Simulation summary

At the hybrid DFT (HSE06) level, tetragonal Cs2MoOBr5 in I4mm (-3% isotropic strain within the (001) plane) shows a maximum local spin moment of 0.478 μB, an E_strained − E_unstrained of 2.936 meV/atom and a mean in-plane stress σ∥ (positive = tensile) of -0.467 GPa.
At the PBEsol+SOC level, rhombohedral CaFeF6 in R-3 shows a maximum local spin moment of 1.728 μB and a maximum absolute local orbital moment of 0.201 μB.
According to r²SCAN+rVV10, triclinic MoN2F4 in P-1 (-1.6% uniaxial strain parallel to [100]) has a maximum local spin moment of 1.198 μB, an E_strained − E_unstrained of 1.599 meV/atom and an axial stress under uniaxial loading (tensile positive) of -2.034 GPa.
At the LAK level, tetragonal Ba2CrTaSO5 in I4mm (remark: not the ground state) shows a maximum local spin moment of 2.843 μB.
At the optB88-vdW level, TiWS2Te2 in P-6m2 (+2% uniaxial strain along [11-20]) shows a maximum local spin moment of 0.187 μB.
According to HSE06+D3(BJ), triclinic CuSeO3 in P-1 (external pressure of 6 GPa) (remark: not the ground state) has a maximum local spin moment of 0.757 μB. In the lab, CuSeO3 (monoclinic, P21/c) at ambient pressure shows an ordered moment of 0.73 μB (for Cu, 1.5 K, neutron diffraction).
According to hybrid DFT (HSE06), rhombohedral PbSc2RuO6 in R3 (+1% isotropic strain within the (0001) plane) has a maximum local spin moment of 1.341 μB, an E_strained − E_unstrained of 2.173 meV/atom and a mean in-plane stress σ∥ (positive = tensile) of 2.741 GPa.
According to vdW-DF-cx, rhombohedral CdCrF6 in R-3 has a maximum local spin moment of 1.817 μB.
At the HISS level, rhombohedral EuSnSeTe in R-3m shows a maximum local spin moment of 6.946 μB.
According to HSEsol, rhombohedral CoSnF6 in R-3 has a maximum local spin moment of 2.735 μB.
According to r²SCAN+D4, rhombohedral AgCuF6 in R-3 (+2.4% isotropic strain within the (11-20) plane) has a maximum local spin moment of 1.062 μB, an E_strained − E_unstrained of 4.461 meV/atom and a mean in-plane stress σ∥ (positive = tensile) of 2.417 GPa.
At the HSE06+SOC level, GdCuO2 in P63/mmc shows a maximum local spin moment of 6.793 μB and a maximum absolute local orbital moment of 0.012 μB.
According to hybrid DFT (HSE06), tetragonal Ag2CoSiO4 in I-42m has a maximum local spin moment of 2.629 μB.
At the BEEF-vdW level, rhombohedral KFeO3 in R3 shows a maximum local spin moment of 2.267 μB.
According to DFT (PBEsol), PdNiF6 in R-3 has a maximum local spin moment of 1.547 μB.
At the vdW-DF-cx+U+SOC level, FrMnBr2Cl in Cmcm (remark: not the ground state) shows a maximum local spin moment of 4.590 μB and a maximum absolute local orbital moment of 0.004 μB.
According to rev-vdW-DF2, Ba2LaRuO6 in P-1 (+1% biaxial strain in the (100) plane, other dimensions held) (remark: not the ground state) has a maximum local spin moment of 1.949 μB. When unstrained Ba2LaRuO6 (P-1) is measured, the ordered moment is 1.96 μB (powder, for Ru, neutron diffraction).
According to MS0, AgMn2InTe4 in I-42m (-0.75% biaxial strain in the (001) plane) has a maximum local spin moment of 4.335 μB, an E_strained − E_unstrained of 0.980 meV/atom and a mean in-plane stress σ∥ (positive = tensile) of -0.214 GPa.
According to mBEEF, tetragonal CeCuOTe in P4/nmm has a maximum local spin moment of 0.924 μB.
According to rMS-RPBEl, TiIn6 in Fm-3m (on the lattice of ZrIn6) (remark: doubtful) has a maximum local spin moment of 0.329 μB.
According to DFT (r2SCAN), tetragonal MnGa2S4 in I-4 (-1.5% isotropic strain within the (001) plane) has a maximum local spin moment of 4.334 μB, an E_strained − E_unstrained of 1.632 meV/atom and a mean in-plane stress σ∥ (positive = tensile) of -0.815 GPa.
At the DFT (r2SCAN) level, hexagonal NiSnO2 in P6_3/mmc (remark: not the ground state; doubtful: two programs disagree under PBEsol) shows a maximum local spin moment of 1.561 μB.
According to PBEsol+SOC, rhombohedral YCrO3 in R-3c (lattice fixed to that of LaCrO3) has a maximum local spin moment of 2.746 μB and a maximum absolute local orbital moment of 0.034 μB. Measurements on unstrained YCrO3 (orthorhombic perovskite, Pnma) find an ordered moment of 3 μB (for Cr, neutron diffraction).
At the hybrid DFT (HSE06) level, rhombohedral TiV2MoO6 in R3 (-2.4% isotropic strain within the (11-20) plane) (remark: doubtful) shows a maximum local spin moment of 2.307 μB.